With r²SCAN+rVV10, we obtain for C₄H₄N₂NiO₁₀V₄ (space group Cmcm) an atomic volume of 11.0 Å³/atom. Measurements on it find a volume of 11.31 Å³/atom (273 K, diffraction).
With r2SCAN, we obtain for CFeHf (space group P-62m) a 5d orbital population per Hf atom (occupied states) of 3.1, an occupied Hf 5d band centre relative to EF of -3.59 eV, a 3d orbital population per Fe atom (occupied states) of 6.8, an occupied Fe 3d band centre relative to EF of -2.23 eV, a 2p orbital population per C atom (occupied states) of 3.4 and an occupied C 2p band centre relative to EF of -4.30 eV.